| formula | space group | system | functional | remark | result | experiment |
|---|---|---|---|---|---|---|
| Ti3Cu4 | I4/mmm | - | GGA-PBEsol | - | near-Fermi-level density of states (DOS, window half-width ≈ 0.2 eV) 0.534 states/eV per atom; spin polarisation in the vicinity of the Fermi level 2.11 %; largest on-site spin moment 0.256 μ_B | ordered moment 0.17 μB (single crystal, for Ti, 5 K, single-crystal neutron diffraction) |
| Sn4CSi3 | Amm2 | under biaxial strain of +1% in the (001) plane, other dimensions fixed | r²SCAN | - | nearest-neighbor distance averaged over all atoms 2.334 angstrom; shortest C–neighbor distance in the first coordination shell 2.257 angstrom; longest C–X distance (X = first-shell neighbor) 2.405 angstrom | - |
| PuGe2 | C2/c | under uniaxial strain of +2.25% in the [001] direction, other dimensions fixed | GGA-PBEsol | doubtful: the cells may differ in a second way, such as a distortion that only some of them made, so their differences needn't come from the stated change | near-Fermi-level density of states (DOS, window half-width ≈ 0.4 eV) 2.146 states/eV per atom; strain-induced change in total energy 2.920 meV atom⁻¹; tension-positive uniaxial stress 2.159 GPa | - |
| wurtzite indium monoarsenide | P6_3mc | - | LDA | - | volume 27.8 Å³/atom | InAs (F-43m): volume 27.79 Å³/atom (diffraction) |
| GaAl4As4Sb | I-4m2 | - | GGA-PBEsol | - | second-order elastic constant C13 50.12 GPa; second-order elastic constant C33 100.3 GPa; second-order elastic constant C44 47.04 GPa; Poisson's ratio (Voigt–Reuss–Hill average) 0.267; hardness (Vickers, empirical estimate) 5.591 GPa; longitudinal sound speed in the polycrystalline material 5.310 km s⁻¹ | - |
| C15H10O2 | P-1 | - | rVV10 | without LO-TO splitting | top zone-centre optical mode 3145 cm⁻¹ | - |
| Ti4Ir2Si3Ge | Amm2 | - | r²SCAN | - | volume 14.8 Å³/atom | - |
| B2NP | Pmn2_1 | - | PET-OMAD-S (machine-learned potential) | - | Debye temperature from elastic constants 1204 K | - |
| BaSr2Hg4 | Immm | -4.5% biaxial strain in the (001) plane | r²SCAN | - | longest Ba–X distance (X = first-shell neighbor) 3.916 angstrom; relative change in the (001) interplanar spacing 4.965 % | - |
| ordered Si0.375Ge0.625 | R3m | -1.5% (0001) biaxial strain | GGA-PBEsol | - | strain-induced change in total energy 6.160 meV atom⁻¹; mean biaxial stress (tension positive) -3.007 GPa | - |
| CoNiIn12 | I4/mmm | -1.5% (110) biaxial strain | r²SCAN | - | relative change in the (110) interplanar spacing 1.337 % | - |
| Sc3Co2Ga | P4/mmm | ferromagnetic (100) planes stacked antiferromagnetically | r²SCAN | - | near-Fermi-level density of states (DOS, window half-width ≈ 0.4 eV) 0.441 states/eV per atom; largest on-site spin moment 1.172 μ_B | - |
| Zn3SnSe2Te2 | R3m | - | r²SCAN | - | volume 23.1 Å³/atom | - |
| MnRhCoGe | F-43m | -1% uniaxial strain along [111] | r²SCAN | - | volume 12.7 Å³/atom | - |
| Mg2Zn3O5 | Imm2 | -3% biaxial strain in the (001) plane | GGA-PBEsol | - | electron band mass 0.24 m0 | - |
| W2MnPtNi2 | P4mm | - | GGA-PBEsol | - | near-Fermi-level density of states (DOS, window half-width ≈ 0.4 eV) 0.913 states/eV per atom; largest on-site spin moment 2.678 μ_B | - |
| FeSi-type PtAl | - | - | r²SCAN+SOC | - | volume 14.5 Å³/atom | - |
| cubic RbNiF3 | Pm-3m | - | LAK | - | computed VBM–CBM gap 3.55 eV | - |
| BaSrCd2Zn2N4 | Amm2 | - | GGA-PBEsol | - | lowest optical phonon frequency at Γ (imaginary shown as negative) -59.56 cm⁻¹ | - |
| HfRuGe | P-6m2 | - | r²SCAN | - | bulk modulus 187 GPa | - |
| YAu | Cmcm | - | HSE | - | formation enthalpy -0.92 eV/atom | - |
| ordered Zr0.5Ti0.5O2 | P2/c | - | r²SCAN | - | hole eff. mass (directional harmonic avg.) 1.754 m0 | - |
| V2WAl | P4_2/mmc | - | r²SCAN | - | R(589 nm) 56.85 %; RI at 589 nm 3.881; optical constant k at λ = 589 nm 3.486; RI at 193 nm 1.214; optical constant k at λ = 193 nm 2.252 | - |
| W2Pt4Ni3 | C2/m | +1.2% uniaxial strain along [100] | PET-OMat-S (machine-learned potential) | - | volume 14.0 Å³/atom | - |
| Sc2MoO6 | I-42m | - | GGA-PBEsol | - | hole eff. mass (directional harmonic avg.) 1.888 m0 | - |
| Cs5AuO2Te | P4/mmm | under uniaxial strain of +1.5% in the [001] direction | r²SCAN | - | median optical excitation energy 6.066 eV; strain-induced change in total energy 0.846 meV atom⁻¹; tension-positive uniaxial stress 0.469 GPa | - |
| Hf4MoIr3 | I4/mmm | - | r²SCAN | - | near-Fermi-level density of states (DOS, window half-width ≈ 0.2 eV) 0.336 states/eV per atom | - |
| MgZnHg2Te4 | I-42m | under biaxial strain of +3% in the (001) plane, other dimensions fixed | r²SCAN | - | strain-induced change in total energy 15.66 meV atom⁻¹; mean biaxial stress (tension positive) 2.385 GPa | - |
| SrCrS2 | P4/nmm | - | PET-OMat-S (machine-learned potential) | without LO-TO splitting | top zone-centre optical mode 346 cm⁻¹ | - |
| Au4InSb3 | Cmmm | - | SCAN | - | computed VBM–CBM gap 0.00 eV | - |
| MgGa6Al | P4/mmm | at a pressure of 10 GPa | LDA | - | volume 15.2 Å³/atom | - |
| RuSe4 | C2/m | +3% (001) biaxial strain | r²SCAN+rVV10 | - | longest Se–X distance (X = first-shell neighbor) 2.594 angstrom; relative change in the (001) interplanar spacing -2.095 % | - |